Calculated properties

Calculations on substitutional C on the N site (CN) (next to 3 Hf) in Hf3Ge3N8 [R3] (x_C = 6.25%) with PBE yield an a of 10.23 Å, a c-axis lattice parameter of 6.393 Å, an average bond length at the dopant site (3 nearest neighbors) of 2.082 Å and an atomic volume change ΔΩ/Ω0 of 1.233 %.
With PBE, we obtain for substitutional Hg on the Al site (HgAl) in ordered Ga0.5Al0.5Sb [Cm] (-1.5% (11-20) epitaxial strain, dopant fraction 1/8) an a of 7.487 Å, a unit-cell edge length b of 4.448 Å, a c-axis lattice parameter of 7.114 Å, an average bond length at the dopant site (4 nearest neighbors) of 2.774 Å and an atomic volume change ΔΩ/Ω0 of 0.325 %.
With r2SCAN, we obtain for ordered Ge0.75Si0.25O2 [C2] an a of 7.048 Å, a unit-cell edge length b of 7.043 Å and a c-axis lattice parameter of 7.026 Å.
Calculations on a sheet of Sn3Ge3H2 with PBEsol yield an a of 4.285 Å, a unit-cell edge length b of 7.205 Å and a thickness d from the bottommost to the topmost atom of 12.46 Å.
Calculations on ordered PtS0.6Se1.4 [P3m1] with rev-vdW-DF2 yield an a of 3.720 Å and a c-axis lattice parameter of 24.82 Å.
With PBE, we obtain for NiCoPd [P3m1] an a of 2.635 Å, a c-axis lattice parameter of 6.296 Å, a mass density of 9.827 g cm⁻³, a mean NN distance of 2.508 Å and a shortest nearest-neighbor distance of 2.444 Å.
Calculations on Rb3InS3 [C2/m] with PBEsol yield an a of 8.901 Å, a unit-cell edge length b of 13.55 Å and a c-axis lattice parameter of 7.837 Å.
Calculations on cobalt ferrite (CoFe2O4) [Fd-3m] with PBE yield an a of 8.137 Å. In the lab, CoFe2O4 (Fd-3m) shows a = 8.38 Å (spinel, 298 K).
With PBEsol, we obtain for substitutional As on the Si site (AsSi) in dizirconium silicide (Zr2Si) [I4/mcm] (substitution level 1/8) an a of 6.552 Å, a c-axis lattice parameter of 5.285 Å, an average bond length at the dopant site (10 nearest neighbors) of 2.789 Å and an atomic volume change ΔΩ/Ω0 of 0.161 %.
With r2SCAN, we obtain for ordered Si0.5Ge0.5 [Ama2] an a of 3.925 Å, a unit-cell edge length b of 11.09 Å, a c-axis lattice parameter of 7.847 Å, a mass density of 3.917 g cm⁻³, a mean NN distance of 2.379 Å and a smallest separation between two non-hydrogen atoms of 2.365 Å.
Calculations on AgAl3 [P4/mmm] (biaxially strained by -1% in the (001) plane) with PBE yield an a of 2.860 Å and a c-axis lattice parameter of 8.049 Å.
With PBEsol, we obtain for CuAu-I Ga0.5Al0.5As an a of 4.024 Å, a c-axis lattice parameter of 5.684 Å, a mass density of 4.449 g cm⁻³, a mean NN distance of 2.461 Å and an average bond length from As to its 4 closest atoms of 2.463 Å.
Calculations on CaCo2P2 [I4/mmm] with r2SCAN yield an a of 3.843 Å and a c-axis lattice parameter of 9.524 Å. In the lab, it shows a = 3.858, c = 9.593 Å.
Calculations on substitutional Ba on the Nd site (BaNd) in LaNdH6 [R-3m] (substitution level 1/4) with PBE yield an a of 3.921 Å, a c-axis lattice parameter of 19.17 Å, an average bond length at the dopant site (8 nearest neighbors) of 2.559 Å and an atomic volume change ΔΩ/Ω0 of 4.132 %.
With PBEsol, we obtain for rubidium perrhenate (RbReO4) [C2/c] an a of 8.325 Å, a unit-cell edge length b of 12.98 Å and a c-axis lattice parameter of 5.887 Å.
Calculations on a (001)-oriented slab of tantalum disilicide (TaSi2) (with a thickness of about 9 Å) with PBE yield an a of 4.801 Å, a unit-cell edge length b of 4.897 Å, a mean NN distance of 2.589 Å and a thickness d from the bottommost to the topmost atom of 6.781 Å.
With PBEsol, we obtain for ordered Cd0.5Hg0.5Se0.5Te0.5 [R3m] an a of 4.465 Å, a c-axis lattice parameter of 21.83 Å, a mass density of 6.870 g cm⁻³, a mean NN distance of 2.682 Å and an average bond length from Se to its 4 closest atoms of 2.682 Å.
With PBEsol, we obtain for substitutional As on the P site (AsP) in TaNbMoP3 [R3] (substitution level 1/12) an a of 5.662 Å, a c-axis lattice parameter of 9.838 Å, an average bond length at the dopant site (6 nearest neighbors) of 2.544 Å and an atomic volume change ΔΩ/Ω0 of 0.905 %.
Calculations on Co3Ru [P63/mmc] with PBEsol yield an a of 5.020 Å, a c-axis lattice parameter of 4.006 Å, a mass density of 10.56 g cm⁻³, a mean NN distance of 2.464 Å and a shortest nearest-neighbor distance of 2.456 Å.
With r2SCAN, we obtain for substitutional Ta on the Mo site (TaMo) in TiMoSi [Ima2] (x_Ta = 12.5%) an a of 4.957 Å, a unit-cell edge length b of 6.033 Å, a c-axis lattice parameter of 5.977 Å, an average bond length at the dopant site (15 nearest neighbors) of 2.949 Å and an atomic volume change ΔΩ/Ω0 of 0.731 %.
Calculations on Cs2SiF6 [Fm-3m] with r2SCAN yield an a of 8.885 Å. In experiments on it, a = 8.864 Å (single crystal, 200 K, single-crystal X-ray diffraction).
Calculations on substitutional B on the Si site (BSi) (site 2 of 3) in SnSi2Ge3 [Cm] (substitution level 1/12) with PBE yield an a of 7.026 Å, a unit-cell edge length b of 12.20 Å, a c-axis lattice parameter of 7.058 Å, an average bond length at the dopant site (4 nearest neighbors) of 2.194 Å and an atomic volume change ΔΩ/Ω0 of -2.663 %.
With PBE, we obtain for substitutional Al on the Zn site (AlZn) in MgZn2O3 [Imm2] (substitution level 1/10) an a of 3.278 Å, a unit-cell edge length b of 9.798 Å, a c-axis lattice parameter of 4.591 Å, an average bond length at the dopant site (4 nearest neighbors) of 1.812 Å and an atomic volume change ΔΩ/Ω0 of -0.138 %.
Calculations on substitutional P on the S site (PS) (site 2 of 3) in WMo2S3Se3 [Cm] (x_P = 16.7%) with PBE+D3(BJ) yield an a of 12.20 Å, a unit-cell edge length b of 3.238 Å, a c-axis lattice parameter of 9.623 Å, an average bond length at the dopant site (3 nearest neighbors) of 2.428 Å and an atomic volume change ΔΩ/Ω0 of -1.862 %.
With LDA, we obtain for hexagonal Pd2Ge [P-62m] an a of 6.630 Å, a c-axis lattice parameter of 3.407 Å, a mass density of 10.97 g cm⁻³, a mean NN distance of 2.498 Å and an average bond length from Pd to its 4 closest atoms of 2.552 Å. When it is measured, a = 6.712, c = 3.408 Å (Fe2P type) and the density is 10.69 g/cm³ (Fe2P type, X-ray density).
Calculations on hafnium(IV) oxide (HfO2) [Pca21] with PBE yield an a of 5.278 Å, a unit-cell edge length b of 5.053 Å, a c-axis lattice parameter of 5.085 Å, a mass density of 10.31 g cm⁻³, a mean NN distance of 2.065 Å and a shortest nearest-neighbor distance of 2.036 Å. In the lab, HfO2 (phase not stated) shows a density of 10.2 g/cm³.
With PBE, we obtain for substitutional Al on the Ge site (AlGe) (next to 3 Pd and 6 Ti) in TiPdGe [P31m] (substitution level 1/9) an a of 6.669 Å, a c-axis lattice parameter of 3.716 Å, an average bond length at the dopant site (9 nearest neighbors) of 2.666 Å and an atomic volume change ΔΩ/Ω0 of 0.205 %.
With PBEsol, we obtain for Cd substituting for Ga in GaBAs2 [R3m] (1 in 7) an a of 3.670 Å and a c-axis lattice parameter of 18.79 Å.
With r2SCAN, we obtain for Fe substituting for Pt in half-Heusler ScPtSb [F-43m] (1 in 8) an a of 6.343 Å, an average bond length at the dopant site (8 nearest neighbors) of 2.707 Å and an atomic volume change ΔΩ/Ω0 of -0.591 %.
Calculations on WMo2AlN4 [Cm] with PBE yield an a of 12.33 Å, a unit-cell edge length b of 3.087 Å, a c-axis lattice parameter of 5.849 Å, a mass density of 7.604 g cm⁻³, a mean NN distance of 1.940 Å and a ∠(a, c) of the conventional cell of 115.8 degrees.
Calculations on Mo2As2O [R-3m] with PBEsol yield an a of 4.228 Å, a c-axis lattice parameter of 18.94 Å, a mass density of 6.077 g cm⁻³, a mean NN distance of 2.108 Å and a shortest nearest-neighbor distance of 1.886 Å.
Calculations on ordered MoS0.5SeTe0.5 [P21/m] with PBE+D3(BJ) yield an a of 5.694 Å, a unit-cell edge length b of 3.304 Å and a c-axis lattice parameter of 13.22 Å.